Calculated properties

Task: estimate the HSE06@PBE result for B1 barium selenide (1.5 GPa).
Answer: theoretical lowest direct band-gap energy E_dir 2.851 eV
In the lab, BaSe (NaCl type, Fm-3m) at ambient pressure shows a smallest direct gap of 3.66 eV (single crystal, 2 K, direct gap at X point).

Task: estimate the PBE+D3 result for a sheet of BiSbTe3.
Answer: theoretical lowest direct band-gap energy E_dir 1.064 eV

Task: estimate the PBE0@PBE result for diopside (CaMgSi2O6) [C2/c] (+1.5% uniaxial strain along [010]).
Answer: theoretical lowest direct band-gap energy E_dir 7.476 eV

Q: What does PBEsol give for a sheet of RuNiCl6 (-0.5% biaxial strain in its plane)?
A: The theoretical lowest direct band-gap energy E_dir is 0.440 eV.

Q: What does rSCAN give for Ba₂SrTi₃O₉ [Amm2, no. 38]?
A: The theoretical lowest direct band-gap energy E_dir is 2.720 eV.

Q: What does PBE give for Sr₂HfZrO₆ [I4/m, no. 87]?
A: The theoretical lowest direct band-gap energy E_dir is 3.804 eV.

Task: estimate the PBEsol result for YBO3 [Pnma] (at 3 GPa).
Answer: theoretical lowest direct band-gap energy E_dir 4.763 eV

Task: estimate the HSE06@PBE result for BaH2 [Fm-3m].
Answer: theoretical lowest direct band-gap energy E_dir 3.094 eV

Q: What does HSE06@PBE give for Ba₂LaSbO₆ [R3̄, no. 148] (sheared by +2.25% between the [11̄00] and [112̄0] axes) (remark: doubtful: the k-points may have missed a band edge, or a crossing of bands)?
A: The theoretical lowest direct band-gap energy E_dir is 6.008 eV.

Q: What does HSE06 give for Sr2ZrTiO6 [Amm2]?
A: The theoretical lowest direct band-gap energy E_dir is 3.933 eV.

Q: What does PBEsol give for a 2D form of gold(I) bromide (AuBr)?
A: The theoretical lowest direct band-gap energy E_dir is 0.302 eV.

Task: estimate the GLLB-SC result for magnesium metasilicate ilmenite (-1.5% equibiaxial strain in (0001)).
Answer: theoretical lowest direct band-gap energy E_dir 10.45 eV
Experimentally, unstrained MgSiO3 (enstatite, Pbca) has a band gap of 8.8 eV (300 K, normal-incidence specular reflectance).

Task: estimate the HSEsol result for SrBiSbO₆ [P312, no. 149].
Answer: theoretical lowest direct band-gap energy E_dir 3.304 eV

Q: What does WC give for Hf₃ZrO₈ [P4̄2m, no. 111] (-3.6% equibiaxial strain in (001))?
A: The theoretical lowest direct band-gap energy E_dir is 4.495 eV.

Q: What does GW (G0W0 from PBEsol) give for Cu₂AlGaO₄ [P3̄m1, no. 164] (-3% equibiaxial strain in (0001))?
A: The theoretical lowest direct band-gap energy E_dir is 3.355 eV.

Task: estimate the PBEsol result for argutite (germanium dioxide) (uniaxial strain ∥ [100]: -2%).
Answer: theoretical lowest direct band-gap energy E_dir 1.660 eV
As measured, unstrained GeO2 (rutile, P42/mnm) has a band gap of 4.68 eV (10 K, optical absorption).

Task: estimate the PBE0@PBE result for indium phosphate (InPO₄) [Pnma, no. 62] (uniaxial ε_[010] = +2.4%, ε_⊥ = 0).
Answer: theoretical lowest direct band-gap energy E_dir 5.578 eV

Q: What does HSE06@PBE give for IF3 [Cmc21] (+1.5% shear strain between [001] and [010])?
A: The theoretical lowest direct band-gap energy E_dir is 3.303 eV.

Q: What does PBEsol give for Ge₅Si [I4̄m2, no. 119]?
A: The theoretical lowest direct band-gap energy E_dir is 0.443 eV.

Q: What does HSE06@PBE give for KLiTa₂O₆ [R3, no. 146] (-2.4% equibiaxial strain in (0001))?
A: The theoretical lowest direct band-gap energy E_dir is 4.799 eV.

Task: estimate the HSEsol result for rhombohedral bismuth ferrite [R3c, no. 161].
Answer: theoretical lowest direct band-gap energy E_dir 3.311 eV and max. atomic spin moment m_s 4.117 Bohr magnetons
Experiment gives BiFeO3 (R3c) an ordered moment of 4.11 μB (rhombohedrally distorted perovskite, single crystal, for Fe).

Task: estimate the HSE06@PBE result for GeSi2N4 [Pm].
Answer: theoretical lowest direct band-gap energy E_dir 4.948 eV

Q: What does HSE06 give for ScHO₂ [Cmc2₁, no. 36] (4 GPa)?
A: The theoretical lowest direct band-gap energy E_dir is 6.250 eV.

Q: What does revPBE give for wurtzite SiGe [P63mc] (+1% biaxial strain in the (0001) plane)?
A: The theoretical lowest direct band-gap energy E_dir is 0.354 eV.

Task: estimate the HSE06@PBE result for CaHgAsI [Pmm2].
Answer: theoretical lowest direct band-gap energy E_dir 2.132 eV

Task: estimate the rev-vdW-DF2 result for CdTeMoO6 [P-421m] (-4.5% biaxial strain in the (001) plane).
Answer: theoretical lowest direct band-gap energy E_dir 2.930 eV
In experiments on unstrained CdTeMoO6 (tetragonal, P-421m), the band gap is 3.59 eV.

Task: estimate the r2SCAN0 result for Mg₂CdZnO₄ [R3̄m, no. 166].
Answer: theoretical lowest direct band-gap energy E_dir 4.549 eV

Q: What does HSE06@PBE give for Be₂ZnH₆ [C222, no. 21]?
A: The theoretical lowest direct band-gap energy E_dir is 6.953 eV.

Q: What does PBE+D3(BJ) give for Ga₃AlN₄ [P3m1, no. 156] ((101̄0)-plane biaxial strain: +2.4%, cell clamped out of plane)?
A: The theoretical lowest direct band-gap energy E_dir is 1.997 eV.
Experiment gives Ga3AlN4 (alloy, P63mc) a band gap of 3.95 eV (film, 106 nm, 300 K, spectroscopic ellipsometry).

Q: What does GW (G0W0 from PBE) give for hafnium titanate (HfTiO₄) [I4̄m2, no. 119] (+0.8% equibiaxial strain in (001))?
A: The theoretical lowest direct band-gap energy E_dir is 4.314 eV.

Q: What does HSE06 give for tetragonal perovskite strontium zirconate?
A: The theoretical lowest direct band-gap energy E_dir is 5.235 eV.

Task: estimate the PBEsol result for WMoO₆ [P4/n, no. 85] (+1.5% equibiaxial strain in (001)) (remark: doubtful: the gap is so narrow that the bands may be crossed or inverted).
Answer: theoretical lowest direct band-gap energy E_dir 0.145 eV